r²SCAN+D3(BJ) predicts that Al₄AsP₂Sb [P3m1, trigonal] has a mean atomic volume of 22.9 Å³/atom.

r²SCAN gives InSr₆Zn [Cmmm, orthorhombic] a mean density of states in a window of roughly ±0.2 eV centred on EF of 0.830 states/eV per atom.

r²SCAN gives La3RuSi [Pm-3m] an E_f of -0.28 eV/atom.

rev-vdW-DF2 gives Cu₂MoTe₄ [I-42m, tetragonal] a lattice constant a of 5.724 Å, a lattice constant c of 11.66 Å, a density of 6.374 g/cm³ and a mean NN distance of 2.584 Å.

DFT-LDA gives Cd₃MnS₃Se [Amm2, orthorhombic] (biaxially strained by +2% in the (001) plane) a total magnetic moment per atom of 0.62 μB per atom.

r²SCAN gives AlNZr₃ [Cmcm, orthorhombic] (+3% strain applied along the [010] axis) a theoretical band gap of 0.00 eV.

SevenNet-l3i5 (machine-learned potential) predicts that GaPdSc [Pnma, orthorhombic] has a mean atomic volume of 17.7 Å³/atom.

r²SCAN+D3(BJ)-ATM predicts that KV2S2O [P4/mmm] has a total magnetic moment per atom of 0.00 μB per atom.

GGA-PBEsol predicts that AgCd₅ [P4/mmm, tetragonal] (remark: doubtful) has a mean density of states in a window of roughly ±0.2 eV centred on EF of 0.385 states/eV per atom.

optB86b-vdW gives Nb₃P₄ [Immm, orthorhombic] a mean density of states in a window of roughly ±0.2 eV centred on EF of 0.438 states/eV per atom.

PET-MAD-S 1.6 (machine-learned potential) predicts that Ge₂Pt₂Zn [P-3m1, trigonal] (pressure: 6 GPa) has a mean atomic volume of 16.2 Å³/atom.

SCAN+rVV10 predicts that AlCu₁₀Pt [P-62m, hexagonal] has a mean atomic volume of 11.7 Å³/atom.

r²SCAN+D3(BJ) gives Bi₂ITe [R-3m, rhombohedral] (biaxially strained by -1.6% in the (0001) plane) a lattice constant a of 4.311 Å, a lattice constant c of 56.38 Å, a density of 7.383 g/cm³, a mean NN distance of 3.085 Å, a min. I–1NN distance of 3.266 Å and a largest I–ligand distance in the first coordination shell of 3.266 Å. Experimentally, unstrained Bi2ITe (R-3m) has a = 4.38 Å (XRD).

DFT-LDA predicts that Al₂GaS₃ [C2/m, monoclinic] has a theoretical Eg^dir of 1.814 eV.

rSCAN gives CdN₂Ti [Pna2₁, orthorhombic] a theoretical band gap of 2.38 eV.

vdW-DF3-opt2 gives As₂HfMn₂ [I4/mmm, tetragonal] a mean density of states in a window of roughly ±0.2 eV centred on EF of 0.797 states/eV per atom.

DFT-LDA gives HfIr [P4/mmm, tetragonal] (in the unit cell of NbIr) an elastic Debye temperature θD of 244.3 K.

PBE0-1/3 gives C2N2S2Se [Pnma] (at 1 GPa) a theoretical band gap of 4.48 eV.

GGA-PBEsol predicts that KAlO₂ (potassium aluminate) [Pbca, orthorhombic] (biaxially strained by +0.8% in the (001) plane) has a direction-averaged optical dielectric constant of 2.760 and a direction-averaged n(0) of 1.661. Experimentally, unstrained KAlO2 (Pbca) has a refractive index of 1.603 (at 589 nm).

HSE gives CsGe₂H₆K [Pm, monoclinic] a B0 of 10 GPa.

r²SCAN gives Nb5Ir [Cmmm] (at 8 GPa) a mean atomic volume of 16.6 Å³/atom.

vdW-DF3-opt1 predicts that MgMo₅Te₈ [F-43m, cubic] has a lowest optical phonon frequency at Γ (imaginary shown as negative) of 44.98 1/cm.

HSE gives Sc6AlN7 [I4/mmm] (at 4.5 GPa) a theoretical band gap of 0.94 eV.

PET-OMat-S (machine-learned potential) gives Ag₂AuSe₂ [C2/m, monoclinic] (remark: doubtful: it relaxed to a cell whose proportions differ from the given one's by over 8%; without LO-TO splitting) a maximum zone-center phonon frequency (no LO-TO splitting) of 222 1/cm.